Compound, Symmetry, System, Functional, Remark, Result, experiment
SnNaN, P6_3mc, -, r2SCAN+D3(BJ), -, a 3.317 Å; c-axis length 10.73 Å; mass density 5.056 g/cm^3; average nearest-neighbor distance 2.286 Å, "a = 3.331, c = 10.892 Å (220 K, diffraction)"
NbPtS3Se, Pm, -, r2SCAN+D3(BJ), -, a 5.658 Å; cell parameter along the b axis 3.476 Å; c-axis length 5.918 Å; mass density 6.607 g/cm^3; average nearest-neighbor distance 2.419 Å; mean separation ⟨d⟩ between niobium and its 8 closest neighbors 2.644 Å, -
YCu3P2, P-3m1, -, r²SCAN, -, a 3.953 Å; c-axis length 6.598 Å; mass density 6.350 g/cm^3; average nearest-neighbor distance 2.457 Å, -
InScY2N4, Cmmm, -2.4% biaxial strain in the (001) plane, r²SCAN, -, a 6.534 Å; cell parameter along the b axis 9.293 Å; c-axis length 3.415 Å; mass density 6.305 g/cm^3; average nearest-neighbor distance 2.300 Å; d_min(N–first shell) 2.234 Å, -
Be7CdS5Se3, P3m1, -, r²SCAN, -, a 3.590 Å; c-axis length 23.87 Å; mass density 3.569 g/cm^3; average nearest-neighbor distance 2.160 Å; d_min(Be–first shell) 2.083 Å; longest Be–neighbour distance in the first coordination sphere 2.227 Å, -
VLi3Te4, P-43m, -, HSE06, doubtful: two programs disagree under PBEsol, a 6.605 Å, -
zinc telluride, -, -, r²SCAN, -, a 6.112 Å; mass density 5.613 g/cm^3; average nearest-neighbor distance 2.647 Å; d_min(Te–first shell) 2.647 Å; longest Te–neighbour distance in the first coordination sphere 2.647 Å, "a = 6.102 Å (zincblende), density 5.636 g/cm³ (cubic, single crystal, 298 K)"
Si6CSn2Ge3, C2, +0.8% biaxial strain in the (001) plane, r²SCAN, -, a 12.24 Å; cell parameter along the b axis 5.541 Å; c-axis length 7.774 Å; mass density 4.212 g/cm^3; average nearest-neighbor distance 2.234 Å; d_min(Ge–first shell) 2.358 Å, -
TiCoSi, P-62m, -, r²SCAN, -, a 5.972 Å; c-axis length 3.703 Å; mass density 5.875 g/cm^3; average nearest-neighbor distance 2.398 Å, -
Ga2Al3As5, Cm, at 2 GPa, PBEsol, -, a 13.18 Å; cell parameter along the b axis 3.976 Å; c-axis length 9.732 Å; mass density 4.454 g/cm^3; average nearest-neighbor distance 2.432 Å; d_min(As–first shell) 2.429 Å, -
ordered Mg0.2Zn0.8S, I-4m2, -, r²SCAN, -, a 3.845 Å; c-axis length 27.27 Å; mass density 3.674 g/cm^3; average nearest-neighbor distance 2.349 Å, -
rhombohedral potassium metaniobate, R3m, -2% biaxial strain in the (0001) plane, r²SCAN, -, a 5.567 Å; c-axis length 7.070 Å; mass density 4.726 g/cm^3; average nearest-neighbor distance 2.067 Å; d_min(O–first shell) 1.893 Å; longest O–neighbour distance in the first coordination sphere 2.104 Å, "unstrained KNbO3 (orthorhombic, Amm2): density 4.621 g/cm³ (single crystal)"